Calculated properties

Crystal	Space group	Method	Result	experiment
Cd3Zn3SSe5	P3m1	RPBE	E_form -0.7 eV atom⁻¹	-
AuCd	P6_3/mmc, #194	PET-OMat-S (machine-learned potential)	average volume per atom 23 Å3/atom	AuCd (Pm-3m): volume 18.30 Å³/atom (diffraction)